MgScGaO4 (R3m), (11-20) surface, 4.9 Å film
functional: RPBE
calculated min. direct gap: 3.302 eV

Ti2PtNiGe2 (R3m)
functional: GGA-PBEsol
calculated min. direct gap: 1.205 eV

alpha-AlLiO₂ (112̄0) (R3̄m), thickness t = 7.1 Å
functional: GGA-PBE
calculated min. direct gap: 3.278 eV

cubic Na3SbSe4 (I-43m)
functional: r2SCAN+D4
calculated min. direct gap: 1.292 eV

pseudobrookite-type Ti₂MgO₅ (001), thickness t = 5.1 Å
functional: GGA-PBE
calculated min. direct gap: 3.043 eV
measured: bulk Ti2MgO5 (pseudobrookite, Cmcm): band gap 3.4 eV

Cu₂O (111) (Pn3̄m), thickness t = 9.8 Å
functional: HSE03
calculated min. direct gap: 1.634 eV
measured: bulk Cu2O (cuprite, Pn-3m): band gap 2.17 eV (single crystal, 1.2 K, optical absorption)

BiSbSeTe2 (P21/m), sheet, 2 layers
functional: PBE+D3(BJ)
calculated min. direct gap: 0.541 eV

Si
functional: HSE
calculated min. direct gap: 3.341 eV
measured: smallest direct gap 3.4 eV (298 K, at Γ)

Pt₂Ti₂GeSi (112̄0) (R3m), thickness t = 8.3 Å
functional: LDA
remark: doubtful: the gap is so narrow that the bands may be crossed or inverted
calculated min. direct gap: 0.071 eV

Ga2AlN3 (Immm), (010) surface, 8.3 Å film
functional: PBE0@PBE
calculated min. direct gap: 3.583 eV
measured: Ga2AlN3 (alloy, P63mc): band gap 4.09 eV (film, photoluminescence peak)

NaAgCl2 (P4/mmm)
functional: LDA
calculated min. direct gap: 3.079 eV

ordered SnSe₁.₂₅S₀.₇₅ (Cm), freestanding sheet, 3-layer slab
functional: PBE+D3(BJ)
calculated min. direct gap: 0.829 eV